K2PCl5 [I4mm, no. 107] / SevenNet-l3i5 (machine-learned potential) / formation energy from the elements -1.3 eV per atom
In2HfBr6 [C2/m] / DFT-HSE06 / theoretical min. direct gap 3.672 eV / directionally averaged hole effective mass (harmonic mean) 1.312 m0
ZnHgO2 [C2/c, no. 15], under biaxial strain of -4.5% in the (001) plane, other dimensions fixed / DFT-PBEsol (remark: without LO-TO splitting) / highest-frequency Γ mode without LO–TO splitting 696 1/cm
BaSrTa4O12 [P2/m, no. 10] / DFT-r2SCAN / CBM effective mass 1.15 m0
Au2TiAl [Fm-3m, no. 225] / DFT-HSE06 (remark: without LO-TO splitting) / highest-frequency Γ mode without LO–TO splitting 230 1/cm
In5BAs2Sb4 [P3m1, no. 156] / DFT-r2SCAN / mass density 5.516 g cm⁻³ / mean distance to the closest neighbouring atom 2.621 Å / unit-cell parameter a 4.427 Å / c-axis length 21.67 Å / average nearest-neighbor distance at the 4-coordinate B site 2.475 Å
Ba2PtCuN [P4/mmm, no. 123] / DFT-PBEsol / C33 262.5 GPa / C44 20.48 GPa / Poisson's ratio (Voigt–Reuss–Hill average) 0.292 / polycrystalline longitudinal sound velocity 3.734 km s⁻¹ / S-wave velocity of the polycrystalline material 2.022 km s⁻¹ / Debye temperature derived from elastic moduli 232.4 K
Ca2EuLa3Zn3In3 [Imm2, no. 44] / DFT-PBEsol / mass density 6.089 g cm⁻³ / mean distance to the closest neighbouring atom 3.249 Å / unit-cell parameter a 5.340 Å / lattice parameter b 16.05 Å / c-axis length 7.570 Å / mean separation ⟨d⟩ between calcium and its 8 closest neighbors 3.253 Å
CaAlSi [P4/nmm, no. 129] / PET-OMat-S (machine-learned potential) (remark: without LO-TO splitting) / highest-frequency Γ mode without LO–TO splitting 311 1/cm
Cs2KRbCa4Sb4 [I4mm, no. 107], uniaxial strain ε = -0.5% along [100] / DFT (LDA) / strain energy 0.105 meV per atom / uniaxial tensile stress (negative in compression) -0.167 GPa
wurtzite indium(III) arsenide [P6_3mc, no. 186], uniaxial strain ε = +1% along [11-20] / GFN1-xTB (tight binding) / mean atomic volume 28 Å³/atom; vs experiment: unstrained InAs (F-43m): volume = 27.79 Å³/atom (diffraction)
strontium metatantalate (SrTa2O6) [Pbam, no. 55] / MACE-MPA-0 (machine-learned potential) / largest normal-mode wavenumber at the simulation cell's Brillouin-zone center 842.9 1/cm
SnAgGe [F-43m, no. 216], lattice fixed to that of SnPtGe / DFT-HSE06 / theoretical Eg 0.0 eV
Pr2Mn4Si3Ge [Amm2] / DFT-PBEsol (remark: doubtful: the reference from which the result counts may be unsound) / excess enthalpy over a mechanical mixture of I4/mmm PrMn2Si2 and I4/mmm PrMn2Ge2 -4.655 meV per atom
BaCaCu2Zn2 [P-3m1, no. 164], lattice fixed to that of BaCaAg2Zn2 / DFT-PBEsol (remark: without LO-TO splitting) / highest-frequency Γ mode without LO–TO splitting 196 1/cm
SnGeSSe [R3m, no. 160] / MS0 / theoretical Eg 0.4 eV